First-principles data

Within PBEsol+DMFT, V_Cr⁰ in monoclinic LaZr2CrN4 [P21/m] (32-site supercell) is found to have a largest lasting moment of a d shell in the paramagnet of 0.984 μB and a largest instantaneous moment of a d shell of 2.101 μB.
Within r²SCAN+rVV10+SOC, Ge_C⁰ in monoclinic Ge5Si2C [Pm] (32-site supercell) is found to have a density of states within about 0.4 eV of the Fermi level of 0.056 states/eV per atom.
orthorhombic ScTeSe(010) surface [Cmcm] (7.2 Å thick layer) was studied in HSE06 (remark: doubtful: it includes the strain energy of another functional's geometry), where its surface energy equals 0.8 J/m2.
Within PBEsol, Te_S (site 2 of 3) in triclinic InPS3Se [P1] (1 in every 18 substituted) is found to have a calculated widest gap near the Fermi level of 1.696 eV and a calculated gap between filled and empty levels of 1.696 eV.
monoclinic CeRuSn(010) surface [C2/m] (7.1 Å thick layer) was studied in r²SCAN, where its density of states within about 0.2 eV of the Fermi level equals 1.216 states/eV per atom.
Within r²SCAN, monoclinic CsGaSe2 [C2/c] is found to have a lattice constant a of 7.758 Å, a lattice constant b of 12.70 Å and a lattice constant c of 6.197 Å. Experimentally, CsGaSe2 (C2/c) has a = 11.048 Å (293 K, powder X-ray diffraction, on the paper's own axes).
Within HSE12, Ni_Cu in orthorhombic BaCu2Al3 [Cmcm] (1 in every 8 substituted) is found to have a density of states within about 0.4 eV of the Fermi level of 0.226 states/eV per atom.
Ba_Y⁰ in hexagonal BaYZn2Ge2 [P63/mmc] (36-site supercell) was studied in r²SCAN, where its density of states within about 0.4 eV of the Fermi level equals 0.475 states/eV per atom.
Within MVS, rhombohedral Sr4IrO6 [R-3c] (remark: doubtful: the run may have ended in a false, metastable or unconverged electronic or spin state) is found to have a largest spin moment on one atom of 0.029 μB.
Sn_P (site 1 of 2) in trigonal In6P2As3Sb [P3m1] (1 in every 6 substituted) was studied in PBEsol, where its density of states within about 0.4 eV of the Fermi level equals 0.462 states/eV per atom.
Within vdW-DF-C09, rhombohedral La6IrO12 [R-3] is found to have a largest spin moment on one atom of 1.475 μB.
Within HSE06, Mg5Bi [P-62m] is found to have a calculated band gap of 0.0 eV.
PbCd5S2Se4 [Cm] was studied in HSE06, where its calculated widest gap near the Fermi level equals 1.534 eV and its calculated gap between filled and empty levels equals 1.534 eV.
Within HSE06, tetragonal ScHfIr2(100) surface [I4/mmm] (6.6 Å thick layer) is found to have a density of states within about 0.2 eV of the Fermi level of 0.485 states/eV per atom.
V_W⁰ in tetragonal WCo3Ni4 [I4/mmm] (32-site supercell) was studied in optPBE-vdW, where its density of states within about 0.4 eV of the Fermi level equals 1.218 states/eV per atom, its spin polarisation near the Fermi level equals -42.30 %, its net spin moment of the cell equals 20.06 μB and its largest spin moment on one atom equals 1.697 μB.
Within HSE03, the (101) surface of W2Mo [I4/mmm] (11.9 Å film) is found to have a work function of 4.0 eV.
monoclinic ordered Cs1.5Rb0.5CdPb [Pm] was studied in TM, where its calculated widest gap near the Fermi level equals 0.292 eV and its calculated gap between filled and empty levels equals 0.292 eV.
WAlO4 [C2/m] was studied in AM05, where its calculated widest gap near the Fermi level equals 1.091 eV and its calculated gap between filled and empty levels equals 1.091 eV.
Within HSE06, Mo_Ti (6-fold site) in orthorhombic Ti3Fe4P4 [Immm] (1 in every 9 substituted) is found to have a density of states within about 0.4 eV of the Fermi level of 0.293 states/eV per atom.
Al_Ga (site 1 of 2) in orthorhombic Sr2AgGa3 [Fmmm] (1 in every 18 substituted) was studied in PBEsol, where its density of states within about 0.4 eV of the Fermi level equals 0.596 states/eV per atom.
V_N⁰ (site 1 of 5) in rhombohedral ordered In0.8Ga0.2N [R3m] (30-site supercell) was studied in HSE06 (remark: doubtful: the k-mesh, or the interpolation on it, may be too coarse), where its calculated widest gap near the Fermi level equals 1.069 eV and its net spin moment of the cell equals 0.500 μB. As measured, In0.8Ga0.2N (alloy, P63mc) has a band gap of 0.98 eV (film, 10 K, photoluminescence).
orthorhombic SiSe2 was studied in DD-RSH-CAM, where its calculated widest gap near the Fermi level equals 3.234 eV and its calculated gap between filled and empty levels equals 3.234 eV. Experiment gives SiSe2 (phase not stated) a band gap of 2.4 eV.
Within PBEsol, Al_Ni in tetragonal Hf4NiSi [P4/mcc] (1 in every 4 substituted) is found to have a density of states within about 0.4 eV of the Fermi level of 0.935 states/eV per atom.
Within r²SCAN, the (010) surface of Mg2LaPt [Cmcm] (10.3 Å film) is found to have a mean distance to the nearest neighbour of 2.816 Å, a distance between the film's outermost nuclei of 9.186 Å and a shortest distance between two atoms of 2.761 Å.